Computed values

When intermetallic Ni₃In (No. 221) (-2.4% [001] uniaxial strain) is calculated with r2SCAN+rVV10, the magnetic moment is 0.23 μB per atom.
When Cd1 Hf1 Na2 Se2 Te2 (No. 42) is calculated with PBEsol, the average volume per atom is 33.7 Å³ per atom.
When intermetallic RuCoNiAl₃ (No. 99) ((110)-plane biaxial strain: -1%) is calculated with HSE06, the wavenumber of the lowest-lying optical phonon at the Brillouin zone centre (negative if imaginary) is 137.8 cm⁻¹.
We ran r2SCAN+SOC on Cu₂SnTe₃ (copper tin telluride) (No. 44) and found that its theoretical E_gap is 0.00 eV.
We ran HSE06 on Al1 Ga1 Ir4 Y2 Zr2 (No. 21) and found that its enthalpy of formation is -0.93 eV atom⁻¹.
We ran PBEsol on S3 Se2 Te1 Zn6 (No. 5) and found that its longitudinal sound velocity v_l (polycrystalline) is 4.666 km/s, its transverse acoustic velocity v_T in polycrystalline form is 2.467 km/s and its θ_D from the mean sound velocity is 294.9 K.
We ran PET-MAD-S 1.6+D3(BJ) (machine-learned potential) on SrCaAsBr (R3m) and found that its c44 is 20.79 GPa, its Poisson's ratio (Voigt–Reuss–Hill average) is 0.240, its longitudinal sound velocity v_l (polycrystalline) is 3.937 km/s, its transverse acoustic velocity v_T in polycrystalline form is 2.304 km/s and its θ_D from the mean sound velocity is 244.8 K.
We ran DD-RSH-CAM on Ca1 S1 Se3 Zn3 (No. 156) and found that its theoretical E_gap is 3.06 eV.
We ran PET-OMat-S (machine-learned potential) on B5P2AsBi2 (C2) and found that its enthalpy of formation is 0.26 eV atom⁻¹.
We ran PBEsol on Ag2 B1 Ga1 S4 (No. 82) and found that its θ_D from the mean sound velocity is 279.8 K.
We ran r2SCAN on Br1 Cl1 H2 O2 Pb1 Sr1 (No. 8) (+3% [100] uniaxial strain) and found that its theoretical lowest direct band-gap energy E_dir is 3.742 eV.
When intermetallic CrMn₂Ni (No. 123) is calculated with r2SCAN (remark: doubtful), the enthalpy of formation is -0.17 eV atom⁻¹.
We ran r2SCAN+D3(BJ) on Bi4Te3S3 (Pmn21) and found that its electron effective mass is 0.29 m_0.
We ran optB88-vdW on intermetallic TaCr₂Mn (No. 216) and found that its DOS within ~0.2 eV of E_F is 0.724 states/eV per atom and its Fermi velocity averaged over the Fermi surface is 2.172 10⁵ m/s.
When intermetallic Hf₂Ir (No. 139) is calculated with PBEsol, the DOS within ~0.2 eV of E_F is 0.643 states/eV per atom, the Fermi velocity averaged over the Fermi surface is 4.044 10⁵ m/s, the polycrystalline shear modulus in the Voigt-Reuss-Hill approximation is 60.07 GPa, the polycrystalline Young's modulus (Hill) is 161.7 GPa, the c11 is 221.2 GPa and the c12 is 172.5 GPa.
When Br6 Cu2 Te1 (No. 148) (+1.2% [11̄00] uniaxial strain) is calculated with r2SCAN+D3(BJ), the wavenumber of the lowest-lying optical phonon at the Brillouin zone centre (negative if imaginary) is 44.77 cm⁻¹.
When C1 La1 N2 O2 Y1 (No. 156) is calculated with LDA, the electron effective mass is 0.89 m_0.
We ran r2SCAN on intermetallic Nb₂ZnGa₅ (No. 65) and found that its θ_D from the mean sound velocity is 468.6 K.
We ran r2SCAN+rVV10 on ZrTiTe4 (P2/m) (+2.4% biaxial strain in the (100) plane) and found that its DOS within ~0.2 eV of E_F is 0.320 states/eV per atom.
We ran AM05 on barium aluminum tantalate (No. 225) and found that its electron effective mass is 0.86 m_0.
We ran PBEsol+D3(BJ) on Li6OSI2 (Fm-3m) and found that its average volume per atom is 15.9 Å³ per atom.
When Ge2 O8 Ti1 Zr1 (No. 71) (at a pressure of 5 GPa) is calculated with HSE06, the theoretical lowest direct band-gap energy E_dir is 3.216 eV.
When CsIrTe2 (P63/mmc) is calculated with SOGGA11, the average volume per atom is 31.6 Å³ per atom.
When cooperite (platinum(II) sulfide) ((100)-plane biaxial strain: -1.5%) is calculated with r2SCAN, the average volume per atom is 18.4 Å³ per atom. Experimentally, unstrained PtS (P42/mmc) has a volume of 18.36 Å³/atom (diffraction).